Simulation summary

According to rSCAN, GeC4Si3 (space group P3m1, #156) (at 5 GPa) has a calculated VBM–CBM gap of 1.45 eV.

At the DFT (LDA) level, PbCdS2 (space group P3m1) shows a calculated VBM–CBM gap of 0.96 eV.

At the MS2 level, GePbC2 (space group R3m) shows a calculated VBM–CBM gap of 0.00 eV.

At the DFT (LDA) level, Sn2GeSi (space group Pmm2) shows a calculated VBM–CBM gap of 0.00 eV.

According to WC, NbTaO5 (space group Pmn21, #31) (-1% uniaxial strain along [010]) has a calculated VBM–CBM gap of 1.72 eV.

According to DFT-r2SCAN, cuprite (dicopper oxide) (+2% uniaxial strain along [110]) has a calculated VBM–CBM gap of 0.76 eV. In the lab, unstrained Cu2O (Pn-3m) shows a band gap of 2.0 eV (bulk).

At the DFT-PBE level, TaHfC2 (space group P4/mmm) (on the lattice of TaNbC2) shows a calculated VBM–CBM gap of 0.00 eV.

At the HSE06@PBE level, ZnCdSSe (space group Pmm2, #25) (at 1.5 GPa) shows a calculated VBM–CBM gap of 2.01 eV. Experiment gives Cd0.5Zn0.5S0.5Se0.5 (wurtzite, P63mc) a band gap of 2.43 eV (film, 300 K, optical transmission).

According to DFT-PBE, CuNi2 (space group I4/mmm, #139) (+2% biaxial strain in the (001) plane) has a calculated VBM–CBM gap of 0.00 eV.

At the DFT-r2SCAN level, Nb4TaN5 (space group P-6m2, #187) (+2% uniaxial strain along [11-20]) shows a calculated VBM–CBM gap of 0.00 eV.

According to DFT-HSE06, W2S3Se (space group Pmc21, #26) has a calculated VBM–CBM gap of 1.39 eV.

At the DFT-HSE06 level, an isolated sheet of HgGeTe2 shows a calculated VBM–CBM gap of 0.19 eV.